DFT results

Q: What does r2SCAN+D4+SOC give for AsCa₄P₁₁ [P1, no. 1]?
A: The volume per atom is 22 Å³/atom.

Task: estimate the WC result for Ag₃NbSe₃Te [R3m, no. 160].
Answer: me* 1.17 m₀

Task: estimate the r2SCAN result for C₆Si₅Ta [P3m1, no. 156].
Answer: formation enthalpy -0.2 eV per atom

Task: estimate the SOGGA result for GeLi₂MoN₄ [I4̄, no. 82].
Answer: me* 0.60 m₀

Q: What does HSE06 give for SeTi [P6̄m2, no. 187]?
A: The volume per atom is 17 Å³/atom.
In experiments on SeTi (P63/mmc), the volume is 17.06 Å³/atom (diffraction).

Task: estimate the r2SCAN result for MgSSeZn [Pmm2, no. 25].
Answer: lowest ω_opt(Γ) (< 0 if imaginary) 84.29 cm^-1, mean phonon thermal conductivity κph at a temperature of 300 K 15.98 W/mK and direction-averaged lattice contribution to the thermal conductivity at room temperature with every element isotopically pure 16.92 W/mK

Q: What does LDA give for Br₄I₂K₂Te [I4/m, no. 87]?
A: The me* is 0.52 m₀.

Q: What does PBEsol give for SrMnF6 [R-3m]?
A: The volume per atom is 12 Å³/atom.

Task: estimate the PET-OMat-S (machine-learned potential) result for Ag₂HfRb₂S₄ [C222, no. 21].
Answer: bulk elastic modulus 21 GPa

Q: What does rVV10 give for S₂Sb₂SnTe₂ [R3m, no. 160]?
A: The formation enthalpy is -0.3 eV per atom.

Q: What does LAK give for N₄Ti₃ [R3̄m, no. 166] (remark: doubtful: the gap is so narrow that the bands may be crossed or inverted)?
A: The calculated band gap is 0.1 eV.
Experimentally, N4Ti3 (phase not stated) has an optical gap of 0.93 eV.

Q: What does PBEsol give for 2H-BaNiO3 [P63/mmc] (-1.5% biaxial strain in the (10-10) plane) (remark: without LO-TO splitting)?
A: The highest-frequency Γ mode without LO–TO splitting is 659 cm^-1.

Task: estimate the HSE12s result for InPtRhTi [I4̄m2, no. 119].
Answer: calculated band gap 0.0 eV

Task: estimate the HISS result for La2ZnAl3 [R-3m].
Answer: volume per atom 22 Å³/atom

Q: What does PBEsol+DMFT give for TiMoGe2Si2 [F222]?
A: The largest long-lived d-shell local moment in the paramagnetic state is 0.098 μB, the maximum equal-time d-shell moment is 1.724 μB and the mass enhancement factor is 1.100.

Task: estimate the PBEsol result for Fe₂NiW [P4/mmm, no. 123].
Answer: D(E) averaged from about 0.2 eV below to about 0.2 eV above EF 0.901 states/eV per atom, average vF 2.486 10⁵ m/s, spin polarization P close to the Fermi level -27.12 %, VRH shear modulus G 124.3 GPa, Young's modulus (Voigt–Reuss–Hill average) 317.7 GPa and c11 392.4 GPa